When a neutral Ge-on-Si antisite in Ge3Si3N8 (P-6) (28-atom cell, from the pure elements) is calculated with r2SCAN+D3(BJ) (remark: doubtful: it includes the strain energy of another functional's geometry), the formation energy E_f is 2.5 eV.

When a neutral vacant Sb site (VSb) (site 2 of 2) in ordered Al₀.₅Ga₀.₅As₀.₂₅P₀.₂₅Sb₀.₅ (Pm) (32 atoms per supercell, pure elements as reference) is calculated with DFT (PBEsol) (remark: doubtful: it includes the strain energy of another functional's geometry), the formation energy E_f is 2.3 eV.

When a neutral vacant Se site (VSe) (site 1 of 6) in ordered HfS₀.₂₅Se₁.₅Te₀.₂₅ (Pm) (24 atoms per supercell, pure elements as reference) is calculated with PET-OMat-S+D3(BJ) (machine-learned potential), the formation energy E_f is 3.7 eV.

When the (112̄0) surface plane of ordered In₀.₂Ga₀.₄Al₀.₄Sb (R3m) (film 6.7 angstroms in thickness) is calculated with DFT-LDA (remark: doubtful: the gap is so narrow that the bands may be crossed or inverted), the calculated direct gap Eg,dir is 0.361 eV.

We ran PBE+D3(BJ) on a neutral H interstitial (Hᵢ) in CdI2-type HfSe₂ (in-plane strain: +0.8% biaxial, plane: (0001), cell size: 27 atoms, μ_Hf at the Hf-rich limit) (remark: doubtful) and found that its formation energy E_f is 0.9 eV.

We ran WC on the (110) surface plane of potassium zinc oxide K₂Zn₆O₇ (P4₂/mnm) (film 7.7 angstroms in thickness) (remark: doubtful: the gap is so narrow that the bands may be crossed or inverted) and found that its calculated direct gap Eg,dir is 0.062 eV.

In the lab, Mo3Si (Pm-3n) shows a volume of 14.61 Å³/atom (diffraction). We ran DFT (PBE) on A15 Mo₃Si (Pm3̄n) and found that its cell volume per atom is 15 Å³ per atom.

When the (0001) surface plane of C40 NbSi₂ (film 8.8 angstroms in thickness) is calculated with DFT (PBEsol), the mean nearest-neighbour distance is 2.563 Å, the separation of the film's two opposite outermost atomic planes is 6.600 Å and the minimum interatomic distance is 2.540 Å.

When the (11-20) surface of VMoN2 (P-6m2) (4.2 Å film) is calculated with r2SCAN meta-GGA, the surface energy σ is 2.7 J/m^2.

We ran DFT (PBE) on the (101) surface plane of MoNi intermetallic (P4/mmm) (film 12.8 angstroms in thickness) and found that its E_vac − EF is 4.8 eV.

We ran MACE-MPA-0 (machine-learned potential) on a neutral vacant O site (VO) (next to 3 Sn) in ordered Sn₀.₅Ge₀.₅O₂ (Pmn2₁) (24 atoms per supercell, pure elements as reference) and found that its formation energy E_f is 4.1 eV.

We ran DFT-LDA on TiRu₂Cu intermetallic (P4/mmm) and found that its density of states within about 0.2 eV of the Fermi energy is 1.136 states/eV per atom and its mean Fermi speed is 3.319 10⁵ m/s.

We ran DFT (PBEsol) on the (100) surface plane of ruthenium nickel germanide RuNiGe₂ (Pmn2₁) (film 9.4 angstroms in thickness) and found that its E_vac − EF is 4.6 eV.

When a neutral Cu antisite on the Ni site (CuNi) in NiCuAl intermetallic (P3m1) (supercell of 27 atoms) is calculated with DFT (PBEsol), the avg. 1NN radial relaxation around the defect (+ outward, − inward) is 0.014 Å and the max. displacement of host atoms is 0.032 Å.

In experiments on GeS (Pnma), the hole mass is 1.59 m_e (orthorhombic layered, along b, 77 K, ARPES). When orthorhombic GeS (Pnma) is calculated with DFT-LDA, the harmonic average of the effective mass of holes over crystal directions is 0.424 m₀.

When Co₄Sb₃AsS₄ (R3) is calculated with DFT (PBE) (remark: doubtful: it includes the strain energy of another functional's geometry), the formation energy from the elements is -0.4 eV/atom.

We ran r2SCAN meta-GGA on the (100) surface plane of titanium niobium oxide TiNbO₄ (I4̄m2) (film 5.9 angstroms in thickness) and found that its surface energy σ is 0.9 J/m^2.

We ran HSE06 hybrid DFT on the (100) surface plane of AgO₄I (I4̄2m) (film 7.8 angstroms in thickness) and found that its E_vac − E_CBM is 5.9 eV.

When the (112̄0) surface plane of ordered ZnS₀.₇₅Se₀.₂₅ (P3m1) (film 5.7 angstroms in thickness) is calculated with r2SCAN meta-GGA, the mean nearest-neighbour distance is 2.289 Å, the separation of the film's two opposite outermost atomic planes is 4.333 Å and the minimum interatomic distance is 2.241 Å.

We ran DFT (PBE) on a neutral F interstitial (Fᵢ) in 3R-AgInO₂ (supercell of 28 atoms) and found that its max. displacement of host atoms is 0.343 Å.

When the (101) surface plane of copper oxide CuO (P4₂/mmc) (film 5.1 angstroms in thickness) is calculated with DFT (PBEsol), the density of states within about 0.2 eV of the Fermi energy is 0.654 states/eV per atom.

When a 2D form of WSSe (Cm) (thickness 1 layer) is calculated with vdW-DF-cx (remark: doubtful), the E_vac − E_CBM is 4.1 eV.

We ran DFT (PBE) on the (110) surface plane of ordered SnS₁.₅Te₀.₅ (Imm2) (film 10.9 angstroms in thickness) and found that its calculated energy gap is 0.2 eV.

We ran DFT (PBEsol) on the (100) surface plane of Zn₃SSe₂ (Cmc2₁) (film 17.6 angstroms in thickness) and found that its mean nearest-neighbour distance is 2.351 Å, its separation of the film's two opposite outermost atomic planes is 15.96 Å and its minimum interatomic distance is 2.294 Å.